When WMoIr₂Ni₄ (Amm2, #38) is calculated with optB88-vdW (remark: doubtful: it includes the strain energy of another functional's geometry), the ΔH_f is -0.2 eV atom⁻¹.

We ran PET-OMAD-S (machine-learned potential) on Sr₄Zn (I4/mmm, #139) and found that its elastic stiffness constant C44 is 11.86 GPa, its polycrystalline Poisson's ratio ν (Hill average) is 0.213, its longitudinal wave velocity of the polycrystalline aggregate is 2.983 km/s, its S-wave velocity of the polycrystalline material is 1.801 km/s and its θ_D from elastic constants is 170.8 K.

When V₃Cr₃Ge₂ (Pmm2, #25) is calculated with r²SCAN, the unit cell dimension a is 4.627 Å, the lattice constant b is 4.632 Å, the length of lattice vector c is 4.630 Å, the density is 7.598 g/cm3, the ⟨d_NN⟩ is 2.375 Å and the minimum first-shell distance around V is 2.306 Å.

When KNCO (R3m, #160) is calculated with vdW-DF-cx, the CBM effective mass is 0.62 m_0.

When CsGeTaS₅ (P-1, #2) (+3.6% equibiaxial strain in (001)) is calculated with r²SCAN, the E_strain is 7.635 meV/atom and the direction-averaged in-plane stress σ_ip (positive for tension) is 1.218 GPa.

We ran SevenNet-0 (machine-learned potential) on TiNb2WCo2 (I4mm) (+3% biaxial strain in the (001) plane) and found that its atomic volume is 15 Å3/atom.

We ran HSE on Mg₂Ge (P-62m, #189) and found that its calculated E_g is 0.0 eV. Experimentally, Mg2Ge (cubic, Fm-3m) has a band gap of 0.55 eV.

We ran GGA-PBEsol on V₂Se₃ (R-3, #148) and found that its unit cell dimension a is 5.868 Å, its length of lattice vector c is 17.82 Å, its density is 6.353 g/cm3 and its ⟨d_NN⟩ is 2.468 Å.

We ran LDA on CuInSe₂ (C2/m, #12) (remark: doubtful: it includes the strain energy of another functional's geometry) and found that its ΔH_f is -0.3 eV atom⁻¹. Experiment gives CuInSe2 (I-42d) a formation enthalpy of -200 kJ/mol.

When HfSiO₄ (F-43m, #216) (ε_[110] = +1.2%, uniaxial) is calculated with AM05, the atomic volume is 23 Å3/atom. In experiments on unstrained HfSiO4 (I41/amd), the volume is 10.73 Å³/atom (diffraction).

We ran MS-PBEl on V₄Mn₃Ru (Pmmm, #47) and found that its density of states within about 0.2 eV of the Fermi energy is 0.551 states/eV per atom.

When alpha-Bi (ε_[11-20] = +0.75%, uniaxial) is calculated with MGGAC (remark: doubtful: the k-mesh, or the interpolation on it, may be too coarse), the density of states within about 0.2 eV of the Fermi energy is 0.052 states/eV per atom.